Simulation summary

With HSE06, we obtain for Ta3VCo2 in Fmm2 (+0.5% uniaxial strain along [001]) a calculated band gap of 0.00 eV.
Calculations on BF2 in P2_1/c with r²SCAN+D3(BJ) yield a volume of 12.4 Å³/atom. Experimentally, it has a volume of 14.07 Å³/atom (diffraction).
With PBEsol+DMFT, we obtain for CoNiV2Sb4 in P-3m1 ((0001) biaxial strain, ε = +1.5%) a calculated band gap of 0.00 eV.
Calculations on PbPtO4 in I41md with SCAN (remark: doubtful) yield a hole mass (harmonic mean over directions) of 2.371 m_e.
With LDA, we obtain for AuCoS2 in R-3m (remark: without LO-TO splitting) a top optical phonon of 451 cm-1.
Calculations on Heusler Co2FeGe in Fm-3m with PBEsol yield an elastic Debye temperature of 417.3 K.
With EAM (force field), we obtain for Fe2Co3Cu3 in P-4m2 (remark: without LO-TO splitting) a top optical phonon of 293 cm-1.
Calculations on Ta4Ga3Al in Pmm2 (ε_[001] = +1.5%, uniaxial) with v2-sregTM yield a density of states within about 0.2 eV of the Fermi level of 0.240 states/eV per atom.
Calculations on ZrGe2SSe5 in Cm with r²SCAN+rVV10 yield a calculated band gap of 0.31 eV.
Calculations on Ca3PbSe4 in P4/mmm with MACE-MPA-0 (machine-learned potential) yield a lowest optical phonon at the zone centre (negative if imaginary) of 38.23 cm⁻¹.
With PBEsol, we obtain for VMoPt14 in Imm2 an energy of formation of -0.14 eV/atom.
With HSE06+D3(BJ), we obtain for C6H14Cl2N2O2Zn in P-1 (under 6 GPa pressure) a calculated band gap of 5.42 eV.
With r2SCAN, we obtain for Ru3RhCo6 in P3m1 (+3% uniaxial strain along [1-100]) (remark: doubtful) a net moment of 1.06 μB/atom.
Calculations on Hf2MoPb in P4/mmm with MACE-MPA-0 (machine-learned potential) yield a bulk modulus of 104 GPa.
Calculations on K3MnCl5 in I4/mcm with HISS yield a volume of 29.0 Å³/atom.
With r2SCAN, we obtain for CaZrSeO6 in P312 ((11-20) biaxial strain, ε = +1.6%) a volume of 13.2 Å³/atom.
Calculations on Fe2PtPd in Pmmm with PBEsol yield a volume of 13.3 Å³/atom.
With WC, we obtain for CoAu2In2 in P3m1 a density of states within about 0.2 eV of the Fermi level of 0.749 states/eV per atom, a spin polarisation near the Fermi level of -42.97 % and a largest spin moment on one atom of 0.966 μB.
With r²SCANh, we obtain for YScGa2N4 in I-4m2 a calculated band gap of 2.62 eV.
Calculations on In2B3As3Sb2 in Imm2 with PBEsol yield a density of states within about 0.2 eV of the Fermi level of 0.414 states/eV per atom.
Calculations on CaPt2AlSn in P4/nmm with PET-MAD-S 1.6 (machine-learned potential) (remark: without LO-TO splitting) yield a top optical phonon of 303 cm-1.
Calculations on α-tin with WC yield a density of states within about 0.2 eV of the Fermi level of 0.081 states/eV per atom.
With M06-SX, we obtain for strontium pyrotantalate in Cmc2_1 a calculated smallest direct gap of 4.994 eV. Experimentally, Sr2Ta2O7 (Cmcm) has a band gap of 4.6 eV.
With HSE06+D3, we obtain for CH4N2Se in Pmc21 a lattice constant a of 8.742 Å, a lattice constant b of 5.698 Å, a density of 2.123 g/cm³, a mean distance to the nearest neighbour of 1.160 Å, a shortest distance from Se to its first shell of neighbours of 1.866 Å and a longest distance from Se to its first shell of neighbours of 1.868 Å.
Calculations on Fe2PtNi3 in R-3m with PBEsol yield a volume of 11.5 Å³/atom.
Calculations on GeCO4 in I-4 with QSGW yield a calculated band gap of 9.34 eV.
Calculations on ScTaCoSi2 in C2/m (under 2 GPa pressure) with r2SCAN yield a longest distance from Co to its first shell of neighbours of 2.293 Å and a change in volume of -1.095 %.
Calculations on Sn3SeTe2 in P-3m1 (uniaxial ε_[0001] = +1%, ε_⊥ = 0) with r2SCAN (remark: without LO-TO splitting) yield a top optical phonon of 139 cm-1.
With r2SCAN, we obtain for La2Ru3CoIn4 in P-4m2 a volume of 22.0 Å³/atom.
With DD-r²SCANH, we obtain for InAl5As4P2 in P3m1 (under 6 GPa pressure) a calculated smallest direct gap of 2.861 eV and a median energy of the optical transitions of 5.660 eV.
With PBEsol, we obtain for Sr4ZnCdSn4O2S12 in P-4 (remark: without LO-TO splitting) a top optical phonon of 609 cm-1.
Calculations on Mn4Co8SnPb3 in Pm-3m (+1.6% uniaxial strain along [001]) with MACE-MPA-0 (machine-learned potential) yield an energy relative to the unstrained cell of 1.059 meV/atom and a uniaxial stress, positive in tension of 1.463 GPa.